Compound; Space group; System; Functional; Remark; Calculated band gap [eV]; experiment
AuGa (001); Pnma; 12.9 Å thick; DFT (PBE); -; 0.00; bulk AuGa (Pnma): band gap 0 eV (a metal, no gap)
CuPt-ordered InGaP2 (11-20); -; 6.0 Å thick; HSE06@PBE; -; 1.09; bulk Ga0.5In0.5P (CuPt-ordered, R3m): band gap 1.85 eV (298 K, ordered alloy, smallest gap observed)
α-dirhodium trioxide (0001); -; 7.0 Å thick; hybrid DFT (HSE06); -; 1.74; bulk Rh2O3 (corundum, R-3c): optical gap 1.22 eV (298 K, indirect, reflectance)
Sc2BiO4Br (101); P4/mmm; 10.8 Å thick; HSEsol; -; 3.76; -
Sn2GeTe3; C2/m; -; DFT (PBE); doubtful: the gap is so narrow that the bands may be crossed or inverted; 0.06; -
MgZnS2; R3m; -; HSE06@PBE; -; 3.61; -
NaCuCo2O4; P-1; -; PW91; -; 0.59; -
sinoite (disilicon dinitride oxide); -; (110) slab, 9.4 Å thick; r²SCAN+rVV10; -; 4.21; -
Nb2CrFe; P4/mmm; (110) surface, 8.6 Å film; DFT (PBE); -; 0.00; -
MgCdO2; P4/mmm; -; DFT (PBE); -; 0.43; -
Sc2AlIn3N6 (010); C2/m; 9.5 Å thick; DFT (PBE); -; 0.69; -
Rb4IrAuC4 (11-20); P-3m1; 5.5 Å thick; HSE06@PBE; doubtful: the k-mesh, or the interpolation on it, may be too coarse; 0.85; -